Calculated properties

PBE+D3(BJ) gives a sheet of Sn2GeTe6 an electronic density of states near the Fermi level (within about 0.4 eV) of 0.588 states/eV per atom.

DFT-PBEsol predicts that the (010) SiGe2N4 surface (space group P21/m) (4.5 Å thick film) has an electron affinity χ of 5.45 eV.

DFT-PBE gives the (11-20) surface of Ni3Cu3Al2 (space group R-3m) (6.1 Å film) a calculated band gap Eg of 0.00 eV.

PET-OMat-S (machine-learned potential) predicts that a neutral vacancy on the Al sublattice (V_Al) in GaAlAg2Te4 (space group I-4) (pure-element reservoirs, 32-atom supercell) has an energy of formation of 2.59 eV.

DFT-PBEsol gives the (101) CoMo2 surface (space group I4/mcm) (3.7 Å thick film) a mean nearest-neighbour distance of 2.360 Å, a z_max − z_min of the slab's atomic positions of 2.021 Å and a smallest interatomic separation of 2.303 Å.

DFT-PBEsol gives the (11-20) surface of CuPt-ordered InGaSb2 (space group R3m) (8.9 Å film) a calculated band gap Eg of 0.73 eV. In experiments on bulk Ga0.5In0.5Sb (alloy, F-43m), the band gap is 0.34 eV.

DFT-PBEsol gives a Sn-on-Pt substitution (Sn_Pt) in PtSSe (space group P3m1) (1 in every 9 substituted) an electronic density of states near the Fermi level (within about 0.4 eV) of 0.148 states/eV per atom.

DFT (LDA) gives a sheet of PbSnSe2 (remark: doubtful) an ionization potential of 4.04 eV.

PET-OMat-S (machine-learned potential) gives the (010) Ga4P2AsSb surface (space group Cm) (6.0 Å thick film) a surface energy σ of 0.58 J/m².

HSE06@PBE predicts that the (010) surface of SrCl2 (space group Pnnm) (16.6 Å film) has a calculated band gap Eg of 6.42 eV. Experimentally, bulk SrCl2 (Fm-3m) has a band gap of 7.5 eV (Cl K and L2).

DFT (r2SCAN) gives the (110) LaSO surface (space group Cmce) (10.9 Å thick film) a surface energy σ of 0.97 J/m².

DFT-PBE predicts that a Ge-on-Sb substitution (Ge_Sb) in A15 Ta3Sb (1 in every 8 substituted) has a lattice constant a of 5.285 Å, an average distance from the dopant site to its 12 nearest neighbors of 2.911 Å and a per-atom volume change ΔV/V0 of -0.825 %.

DFT-PBE predicts that the (110) Au2NiPd surface (space group P4/mmm) (4.1 Å thick film) has a net spin moment of 0.24 μB per atom.

WC predicts that NbTa3Si4C8 (space group I-4m2) has an electronic density of states near the Fermi level (within about 0.4 eV) of 0.509 states/eV per atom.

DFT (r2SCAN) predicts that Sn4Cu3Au (space group P2/m) has an electronic density of states near the Fermi level (within about 0.4 eV) of 0.342 states/eV per atom.

SevenNet-0 (machine-learned potential) gives a neutral Mg-on-Zn antisite in MgZnO2 (space group P-4m2) (64-atom cell, from the pure elements) an energy of formation of -2.37 eV.

DFT (r2SCAN) predicts that Zr2Sr3BaO8 (space group Amm2) has a mean shortest distance from Ba to any other atom of 2.469 Å.

PET-OMat-S (machine-learned potential) predicts that the (010) RuZrSi2 surface (space group Pmc21) (14.1 Å thick film) has a surface energy σ of 2.13 J/m².

DFT-PBEsol predicts that the (11-20) Al4Ag3 surface (space group R3m) (5.8 Å thick film) has a mean nearest-neighbour distance of 2.604 Å, a z_max − z_min of the slab's atomic positions of 4.251 Å and a smallest interatomic separation of 2.584 Å.

DFT-PBE gives the (100) Ti2SiGe3 surface (space group C2) (8.7 Å thick film) a mean nearest-neighbour distance of 2.577 Å, a z_max − z_min of the slab's atomic positions of 7.018 Å and a smallest interatomic separation of 2.540 Å.

DFT-PBEsol gives Pt6SiGe2 (space group P-6) a formation enthalpy of -0.47 eV atom⁻¹.

DFT-PBEsol gives K10Au2AsP3 (space group P3m1) (remark: doubtful) a directional harmonic mean hole mass ⟨1/mh*⟩⁻¹ of 2.231 m0.

r²SCAN+D3(BJ) predicts that a neutral Mo vacancy (next to 3 S and 3 Se) in MoWS2Se2 (space group P3m1) (36-atom cell) (remark: doubtful) has a total spin magnetic moment of the cell of 0.237 μB and a maximum local spin moment of 0.122 μB.

DFT-PBEsol predicts that a neutral Rb self-interstitial (Rb_i) in VGaRb4F12 (space group P-3m1) (36 atoms/cell) has a largest host-atom relaxation distance of 1.298 Å.

DFT (r2SCAN) predicts that beta-Si3N4 (space group P63/m) has a calculated lowest direct bandgap of 5.107 eV. When Si3N4 (c (cubic), Fd-3m) is measured, the band gap is 4.8 eV.

DFT-PBE predicts that a P-on-O substitution (P_O) (site 2 of 4) in NbTaLu2O8 (space group P2) (1 in every 16 substituted) has a lattice constant a of 5.112 Å, a unit-cell edge length b of 6.050 Å, a c-axis lattice parameter of 5.504 Å, a mean nearest-neighbor distance dNN of the dopant site of 2.485 Å and a per-atom volume change ΔV/V0 of 13.62 %.

DFT-PBEsol predicts that a neutral vacancy on the Ge sublattice (V_Ge) in PbSrGe2O6 (space group P4/mmm) (30 atoms/cell) (remark: doubtful: the average over energy may be far from the value at the Fermi level itself, and can even change the other way) has an electronic density of states near the Fermi level (within about 0.4 eV) of 0.073 states/eV per atom.

DFT-PBEsol predicts that an Al-on-Si substitution (Al_Si) (site 2 of 4) in SiGe (space group Cm) (1 in every 16 substituted) has a ΔE_sub of 0.57 eV.

DFT-PBE gives the (110) surface of PtAl4 (space group I4/m) (4.4 Å film) a work function φ of 4.47 eV.

LAK predicts that the (110) Ga2SeS surface (space group Pmn21) (10.4 Å thick film) has a calculated lowest direct bandgap of 1.906 eV.

PET-OMat-S (machine-learned potential) gives LuCuAuIn (space group F-43m) a volume per atom of 19.1 Å^3/atom.

DFT-PBE gives the (11-20) α-germanium(II) telluride surface (space group R3m) (8.4 Å thick film) a mean nearest-neighbour distance of 2.808 Å, a z_max − z_min of the slab's atomic positions of 6.541 Å and a smallest interatomic separation of 2.808 Å.